{"compound": "ReFr2I6", "space_group": "Fm-3m", "method": "r²SCAN+rVV10", "volume per atom [A^3/atom]": 42}
{"compound": "Ca2Ag7Zn", "space_group": "P-4m2", "method": "r2SCAN", "volume per atom [A^3/atom]": 21}
{"compound": "Ca3Si2As4", "space_group": "C2/c", "method": "r2SCAN", "volume per atom [A^3/atom]": 24, "experimental value": "Ca3Si2As4 (P21/c): volume 23.92 Å³/atom (diffraction)"}
{"compound": "Zr5Zn2", "space_group": "C2/c", "method": "r2SCAN", "volume per atom [A^3/atom]": 21}
{"compound": "CoMgY2La", "space_group": "P4/mmm", "method": "r2SCAN", "volume per atom [A^3/atom]": 30}
{"compound": "VMgO3", "space_group": "Pnma", "method": "r²SCAN+U", "volume per atom [A^3/atom]": 10, "experimental value": "VMgO3 (Cmmm): volume 13.88 Å³/atom (diffraction)"}
{"compound": "Ag2NiPO4", "space_group": "Pmn21", "method": "r²SCAN+U", "volume per atom [A^3/atom]": 13}
{"compound": "PtY6Ge2Se3", "space_group": "C2/m", "method": "r²SCAN+rVV10", "volume per atom [A^3/atom]": 25}
{"compound": "Ti5MnSn3", "space_group": "P63/mcm", "method": "r2SCAN", "volume per atom [A^3/atom]": 18}
{"compound": "PdTeO4", "space_group": "Pbcn", "method": "r2SCAN", "volume per atom [A^3/atom]": 12}
{"compound": "GaNaK2Br4", "space_group": "P2/m", "method": "r²SCAN+rVV10", "volume per atom [A^3/atom]": 31}
{"compound": "SnCu2AgSe4", "space_group": "I-42m", "method": "r2SCAN", "volume per atom [A^3/atom]": 24}